Sr2CdWO6 (Imm2)
functional: DFT (r2SCAN)
cell volume per atom: 13.9 Å3/atom

YSc₂AlN₄ (C2, no. 5), +1.5% biaxial strain in the (100) plane
functional: DFT-PBEsol
cell volume per atom: 11.6 Å3/atom

B1 aluminum nitride
functional: WC
cell volume per atom: 8.4 Å3/atom
experiment: AlN (P63mc): volume = 10.43 Å³/atom (diffraction)

MgAl₂CGe (P3m1, no. 156), -1.2% uniaxial strain along [0001]
functional: PET-OMat-S (machine-learned potential)
cell volume per atom: 15.6 Å3/atom

Pb₄Sn₃S₅Se₂ (R3m, no. 160), -1% biaxial strain in the (0001) plane
functional: DFT-PBE
cell volume per atom: 26.7 Å3/atom

CuInTe2 (I-42d)
functional: DFT-PBEsol
cell volume per atom: 29.6 Å3/atom
experiment: volume = 29.33 Å³/atom (diffraction)

wurtzite indium(III) antimonide
functional: DFT-PBE
cell volume per atom: 36.1 Å3/atom
experiment: InSb (F-43m): volume = 34.12 Å³/atom (diffraction)

AgAl (Pmmn)
functional: PET-MAD-S 1.6 (machine-learned potential)
cell volume per atom: 16.4 Å3/atom
experiment: AgAl (R-3m): volume = 17.18 Å³/atom (diffraction)

Ta₃B₂Si (P3̄m1, no. 164), +0.8% uniaxial strain along [0001]
functional: PET-OMat-S (machine-learned potential)
cell volume per atom: 13.8 Å3/atom

KYZn₆P₅ (I4mm, no. 107)
functional: SevenNet-0 (machine-learned potential)
cell volume per atom: 20.0 Å3/atom

Cu₂Sc₃GaO₈ (R3̄m, no. 166), -1.5% biaxial strain in the (11-20) plane
functional: DFT-PBE
cell volume per atom: 11.6 Å3/atom

Si5Ge3 (P-43m), at 2 GPa
functional: DFT-PBEsol
cell volume per atom: 20.5 Å3/atom

Sb₂I₂F₁₁ (C2, no. 5)
functional: rev-vdW-DF2
cell volume per atom: 18.1 Å3/atom

ScSr₂VO₆ (P4/mmm, no. 123), at 6 GPa
functional: CHGNet 0.3.0 (machine-learned potential)
cell volume per atom: 12.3 Å3/atom

bismuth antimonate (P4̄m2, no. 115), at 12 GPa
functional: DFT-PBE
cell volume per atom: 12.2 Å3/atom
experiment: BiSbO4 (C2/c) at ambient pressure: volume = 12.86 Å³/atom (293 K, diffraction)

CdHgTe₂ (R3m, no. 160)
functional: DFT-PBEsol
cell volume per atom: 34.2 Å3/atom

SiC₃ (Imm2, no. 44), +2% uniaxial strain along [100]
functional: GFN1-xTB (tight binding)
cell volume per atom: 8.5 Å3/atom

In₂B₂PAs₃ (R3m, no. 160)
functional: DFT (LDA)
cell volume per atom: 19.2 Å3/atom

W2VSi3 (Cm)
functional: DFT (r2SCAN)
cell volume per atom: 14.0 Å3/atom

In₂GaBi₃ (P3m1, no. 156)
functional: PET-OMAD-S (machine-learned potential)
cell volume per atom: 35.8 Å3/atom

Ge₃Hf₃N₈ (P6̄, no. 174)
functional: PET-OMat-S (machine-learned potential)
cell volume per atom: 14.9 Å3/atom

CuAu-ordered Ga₂AsP (P4̄m2, no. 115), -1.5% biaxial strain in the (001) plane
functional: PW91
cell volume per atom: 21.8 Å3/atom

Ba2BiNbO6 (P4/mmm)
functional: MACE-MPA-0 (machine-learned potential)
cell volume per atom: 16.4 Å3/atom

TaWMo₂Ge₄Si₄ (Imm2, no. 44), at 5 GPa
functional: DFT-PBE
cell volume per atom: 14.4 Å3/atom